Q: What does r²SCAN+U give for ScTi₃O₆ in C2?
A: The cell volume per atom is 11.5 Å³/atom.

Q: What does r2SCAN give for PdZrO₃ in P4/mmm?
A: The cell volume per atom is 14.7 Å³/atom.

Q: What does r²SCAN+U give for ZnNi2ZrO5 in P3?
A: The cell volume per atom is 10.7 Å³/atom.

Q: What does PBEsol give for MnFeN2 in P-4m2?
A: The cell volume per atom is 9.2 Å³/atom.

Task: estimate the r²SCAN+rVV10 result for boron bismuthide in Im3̄.
Answer: cell volume per atom 21.9 Å³/atom

Task: estimate the r2SCAN result for CaFeIrSi₂ in I4̄m2.
Answer: cell volume per atom 16.2 Å³/atom

Q: What does r2SCAN give for Ca3TiO5 in P4/nmm?
A: The cell volume per atom is 14.8 Å³/atom.

Q: What does r²SCAN+rVV10 give for ordered Sn₀.₇₅Ge₀.₂₅Te in R3m?
A: The cell volume per atom is 30.6 Å³/atom.

Task: estimate the r2SCAN result for ZrNb2O5 in P-1.
Answer: cell volume per atom 12.6 Å³/atom

Task: estimate the r2SCAN result for Mo₃N₄ in Pnnm.
Answer: cell volume per atom 10.8 Å³/atom

Task: estimate the r²SCAN+U+rVV10 result for NiO in Fm-3m.
Answer: cell volume per atom 9.1 Å³/atom
In the lab, NiO (Fm-3m) shows a volume of 9.12 Å³/atom (diffraction).

Q: What does r2SCAN give for Al₂Ge in Cmcm?
A: The cell volume per atom is 19.5 Å³/atom.

Q: What does r2SCAN give for BaSrY₂S₅ in Pnma?
A: The cell volume per atom is 26.6 Å³/atom.

Q: What does r2SCAN give for Au₃Ru₂O₆ in C2/m?
A: The cell volume per atom is 13.3 Å³/atom.

Q: What does HSE06 give for AgCuFe₂Se₄ in I4̄?
A: The cell volume per atom is 23.1 Å³/atom.

Task: estimate the r2SCAN result for BaMnSc₂S₅ in Cmcm.
Answer: cell volume per atom 21.9 Å³/atom

Q: What does r²SCAN+rVV10 give for ScGa₂CrSe₆ in Cm?
A: The cell volume per atom is 23.7 Å³/atom.

Q: What does r²SCAN+rVV10 give for Bi₁₄Mo₅O₃₆ in C2?
A: The cell volume per atom is 14.9 Å³/atom.

Task: estimate the r2SCAN result for V2NiSbPo in P-6m2.
Answer: cell volume per atom 19.2 Å³/atom

Q: What does r²SCAN+rVV10 give for MnCu₄C₂S₂ in P1̄?
A: The cell volume per atom is 14.4 Å³/atom.

Q: What does r²SCAN+U give for Ca₂FeMoO₆ in P1̄?
A: The cell volume per atom is 11.6 Å³/atom.
In experiments on Ca2FeMoO6 (P21/c), the volume is 11.52 Å³/atom (diffraction).

Q: What does r2SCAN give for HfFeZn2 in Pnma?
A: The cell volume per atom is 15.1 Å³/atom.

Task: estimate the r2SCAN result for ScZrN in P4/mmm.
Answer: cell volume per atom 15.4 Å³/atom

Q: What does r²SCAN+rVV10 give for GeSi₂N₄ in R3̄?
A: The cell volume per atom is 11.0 Å³/atom.